formula & space group & case & method & remark & result & experiment \\
\hline
Ca$_{2}$La$_{4}$Pd$_{3}$Pt$_{3}$ & I4/mmm & - & r2SCAN+SOC & doubtful: it includes the strain energy of another functional's geometry & E$_{f}$ -0.91 eV atom⁻¹ & - \\
AsCa$_{2}$MgP & Cmc2$_{1}$ & +1.6% biaxial strain in the (010) plane & DFT (r2SCAN) & - & ΔE vs. the undeformed cell 3.935 meV atom⁻¹; average in-plane stress (tensile positive) 1.578 GPa & - \\
As$_{2}$MgO$_{6}$ & P-31m & - & DFT (PBEsol) & - & polarization-averaged long-wavelength refractive index 1.931; birefringence n$_{∥}$ − n$_{⊥}$ relative to the optic axis -0.229 & - \\
BeCdTe$_{4}$Zn$_{2}$ & R3m & - & r2SCAN+D3(BJ)-ATM+SOC & - & harmonic mean of the directional hole effective masses 0.264 m₀ & - \\
Ag$_{2}$GeS$_{3}$ & Cc & -1% biaxial strain in the (010) plane & hybrid DFT (HSE06) & - & theoretical E$_{g}$ 1.63 eV & unstrained Ag2GeS3 (Cmc21): band gap 2.04 eV (powder, UV-vis diffuse reflectance) \\
ordered YSe$_{0.5}$S$_{0.5}$ & R3m & - & MACE-MPA-0 (machine-learned potential) & - & isotropic shear modulus μ (Hill approximation) 49.22 GPa; Young's modulus (Voigt–Reuss–Hill average) 123.1 GPa; elastic tensor component C$_{11}$ 137.0 GPa; elastic tensor component C$_{12}$ 45.08 GPa; elastic tensor component C$_{13}$ 58.77 GPa; elastic tensor component C$_{33}$ 144.3 GPa & - \\
GaMg$_{2}$ & P4/nmm & on the lattice of Mg2Si & DFT (r2SCAN) & - & phonon contribution to the basal-plane electrical resistivity at 300 K 9.215 micro-ohm cm; phonon-induced electrical resistivity in the c direction at 300 K 18.01 micro-ohm cm; total EPC strength λ 0.401; 300 K electron mean free path 11.95 nm & - \\
As$_{4}$MgO$_{8}$ & P-1 & - & DFT (r2SCAN) & - & mass per unit volume 3.979 g/cm3; average distance from each atom to its closest neighbor 1.833 Å; a-axis lattice constant 5.702 Å; b-axis length 5.932 Å; average distance from the As site to its 6 nearest neighbors 2.297 Å & - \\
PS$_{2}$ScSe$_{2}$ & C2 & - & DFT (r2SCAN) & - & average electron effective mass 1.02 m₀ & - \\
Al$_{2}$O$_{11}$Sn$_{4}$ & P-1 & - & r2SCAN+D3(BJ) & - & average volume per atom 12.4 Å³ per atom & - \\
Ag$_{2}$Cl$_{6}$Ti & R-3 & - & PET-MAD-S 1.6 (machine-learned potential) & - & isotropic shear modulus μ (Hill approximation) 7.56 GPa; Young's modulus (Voigt–Reuss–Hill average) 19.77 GPa; elastic tensor component C$_{11}$ 25.70 GPa; elastic tensor component C$_{12}$ 13.40 GPa; elastic tensor component C$_{13}$ 10.18 GPa; elastic tensor component C$_{33}$ 35.74 GPa & - \\
NbPtGe & P21/m & - & DFT (r2SCAN) & - & θ$_{D}$ from the mean sound velocity 318.2 K & - \\
Au$_{2}$Cs$_{3}$I & P4/mmm & - & vdW-DF3-opt1 & - & E$_{f}$ -0.85 eV atom⁻¹ & - \\
Ag$_{2}$InSb & Pmmm & - & DFT (LDA) & doubtful: it relaxed to a cell whose proportions differ from the given one's by over 8% & average volume per atom 21.5 Å³ per atom & - \\
CoIn4 & Pm-3m & - & DFT (PBEsol) & - & average volume per atom 23.7 Å³ per atom & - \\
sudovikovite (PtSe$_{2}$) & - & +1.5% uniaxial strain along [11-20] & HSE06+D3(BJ) & doubtful: it relaxed to a cell whose proportions differ from the given one's by over 8% & average volume per atom 19.1 Å³ per atom & unstrained PtSe2 (P-3m1): volume 20.18 Å³/atom (diffraction) \\